Simulation summary

Crystal & Symmetry & Case & Functional & Remark & ε$_∞$ & expt. \\
\hline
ferroelectric LiNbO3 & R3c & - & HSE06+D3 & - & 4.60 & electronic permittivity = 4.5 (single crystal, at 1060 nm, square of refractive index at 1.06 um) \\
orthorhombic Sr$_2$Nb$_2$O$_7$ & No. 36 & - & HSE06 & - & 4.07 & - \\
wurtzite CdS & No. 186 & geometry: r2SCAN-rVV10 & PBEsol & on the structure from r²SCAN+rVV10 & 6.29 & electronic permittivity = 5.27 (298 K) \\
orthorhombic BaSm$_2$ZnO$_5$ & No. 62 & - & LDA & - & 4.74 & - \\
scheelite-type SrMoO$_4$ & No. 88 & - & RPBE & - & 3.39 & - \\
zincblende InP & - & geometry: r2SCAN-rVV10 & r2SCAN+rVV10 with independent particles and HSE06's gap & - & 9.13 & electronic permittivity = 9.6 (cubic) \\
LiIO3 & P63 & on the r2SCAN structure & PBEsol & on the structure from r²SCAN & 3.69 & electronic permittivity = 3.61 (in the basal plane, measured optical dielectric tensor) \\
cubic Mg$_2$Si & No. 225 & - & RPBE & - & 15.2 & electronic permittivity = 13.3 (300 K, quoted from Madelung's handbook) \\
BaGa2Ge2O8 & P21/c & on the r2SCAN+rVV10 structure & r2SCAN & - & 2.91 & - \\
Ruddlesden-Popper Sr$_2$TiO$_4$ & No. 139 & - & r2SCAN & - & 4.54 & electronic permittivity = 4.5 (powder, infrared reflectivity fit) \\
wolframite-type MgMoO$_4$ & - & - & LDA & - & 4.93 & - \\
cubic AlSb & No. 216 & geometry: r2SCAN-rVV10 & r2SCAN+rVV10 with independent particles and HSE06's gap & - & 10.0 & electronic permittivity = 10.24 \\
cubic Na$_2$WO$_4$ & - & - & RPBE & - & 2.69 & - \\
tetragonal spinel LiZnNbO$_4$ & No. 95 & - & BLYP & - & 4.45 & - \\
β-Ag$_2$MoO$_4$ & - & - & r2SCAN & - & 4.79 & - \\
rocksalt CaS & - & - & r2SCAN & - & 4.59 & - \\